Crystal & Symmetry & System & Method & Remark & Result & measured \\
\hline
TiCl$_{2}$ & C2/m, No. 12 & sheet, 2L & EV93 & - & CBM depth below vacuum 3.9 eV & - \\
NaBiTi$_{2}$O$_{6}$ & P4mm, No. 99 & - & PBEsol & - & calculated maximum gap around the Fermi energy 2.406 eV; calculated E$_{gap}$ (HOMO-LUMO) 2.406 eV & Bi0.5Na0.5TiO3 (rhombohedral perovskite, R3c): band gap = 3.3 eV \\
Mo$_{6}$Ag & Fmmm, No. 69 & (010)-oriented surface, film thickness 8.8 Å & r²SCAN & - & WF 4.5 eV & - \\
CoNiAgSb4 & C2/m & - & r²SCAN & doubtful: it includes the strain energy of another functional's geometry & ΔE$_{mix}$ vs. R$\bar{3}$m Co$_{2}$AgSb$_{4}$ and R$\bar{3}$m Ni$_{2}$AgSb$_{4}$ 24.21 meV/atom & - \\
TiAu4 & C2/m & Cd substituting for Au, 1 in 24 & r²SCAN & doubtful: the average over energy may be far from the value at the Fermi level itself, and can even change the other way & density of states within about 0.4 eV of the Fermi energy 0.723 states/eV per atom & - \\
LaRh2P2 & P3221 & neutral Rh-on-P antisite, 30-atom cell & PBEsol & - & density of states within about 0.4 eV of the Fermi energy 0.483 states/eV per atom & - \\
RbMgBi & P4/nmm & (100) surface, 12.4 Å film & HISS & - & CBM depth below vacuum 2.7 eV & - \\
ScAgSnS$_{3}$ & Cmcm, No. 63 & - & PBEsol & - & electron effective mass 0.38 m0 & - \\
Zr5RuFe4 & P4/mmm & (110) surface, 4.5 Å film & r²SCAN & - & WF 3.7 eV & - \\
GaAl6PAs6 & R3m & neutral Al vacancy (site 3 of 6), 42-atom cell & PBEsol & - & calculated maximum gap around the Fermi energy 0.608 eV; calculated E$_{gap}$ (HOMO-LUMO) 0.000 eV & - \\
anti-CdI2-type Ta$_{2}$C & - & S$_{C}$ defect, 1/9 substitution & r²SCAN & - & density of states within about 0.4 eV of the Fermi energy 0.319 states/eV per atom & - \\
Sr$_{2}$GdO$_{4}$ & Pbam, No. 55 & (010)-oriented surface, film thickness 15.1 Å & PBEsol & - & avg. NN distance r$_{NN}$ 2.284 Å; extent of the slab's atomic coordinates along the surface normal 13.75 Å; shortest nearest-neighbor distance 2.158 Å & - \\
Cd7S4Se3 & R3m & neutral S vacancy (site 3 of 4), 42-atom cell, from the pure elements & HSE06 & doubtful: it includes the strain energy of another functional's geometry & defect formation energy 2.8 eV & - \\
Ta$_{4}$GaTe$_{2}$Se$_{2}$S$_{4}$ & Imm2, No. 44 & - & PBEsol & - & density of states within about 0.4 eV of the Fermi energy 0.343 states/eV per atom; arithmetic mean of the Voigt and Reuss shear moduli 32.63 GPa; Hill-averaged Young's modulus 84.53 GPa; largest normal-mode wavenumber at the simulation cell's Brillouin-zone center 398.4 cm⁻¹; VRH Poisson's ratio 0.295; speed of sound (longitudinal, polycrystalline) 3.834 km s⁻¹ & - \\
MoSi$_{2}$ & Pnma, No. 62 & (001)-oriented surface, film thickness 16.7 Å & r2SCAN+SOC & - & density of states within about 0.2 eV of the Fermi energy 0.163 states/eV per atom & - \\
Ca4H3F5 & P-43m & - & r2SCAN+rVV10 & doubtful: it includes the strain energy of another functional's geometry & formation energy -2.9 eV/atom & - \\